According to DFT (LDA), ZnGa$_2$GeO$_6$ [P$\bar{6}$m2] has a density of states within about 0.2 eV of the Fermi energy of 0.067 states/eV per atom.
At the rVV10 level, P$_3$Se$_4$ [R$\bar{3}$m] shows a density of states within about 0.2 eV of the Fermi energy of 0.460 states/eV per atom.
At the DFT-r2SCAN level, USn$_2$ [Cmmm] shows a density of states within about 0.2 eV of the Fermi energy of 1.269 states/eV per atom, a DOS spin polarization near E$_F$ of 55.69 % and a maximum local spin moment of 2.417 Bohr magnetons. Experimentally, it has an ordered moment of 1.56 μB (for U, 1.5 K, neutron powder diffraction).
According to DFT-PBEsol, VWSe$_2$Te$_2$ [P$\bar{6}$m2] has a density of states within about 0.2 eV of the Fermi energy of 0.296 states/eV per atom, a DOS spin polarization near E$_F$ of -26.90 % and a maximum local spin moment of 1.131 Bohr magnetons.
At the DFT (LDA) level, TiS [P63/mmc] shows a density of states within about 0.2 eV of the Fermi energy of 0.575 states/eV per atom, a mean Fermi velocity ⟨v$_F$⟩ of 2.785 10⁵ m/s, a Hill shear modulus of 109.7 GPa, an E$_{Hill}$ of 269.8 GPa, an elastic constant C$_{11}$ of 240.1 GPa and an elastic constant C$_{12}$ of 105.9 GPa.
At the SCAN+rVV10 level, In4AlPBi4 [Imm2] shows a density of states within about 0.2 eV of the Fermi energy of 0.078 states/eV per atom.
According to r²SCAN+SOC, Pb2Ge3C [P3m1] has a density of states within about 0.2 eV of the Fermi energy of 0.164 states/eV per atom.
At the r²SCAN+rVV10 level, Au2CuSb4 [R-3m] shows a density of states within about 0.2 eV of the Fermi energy of 0.405 states/eV per atom.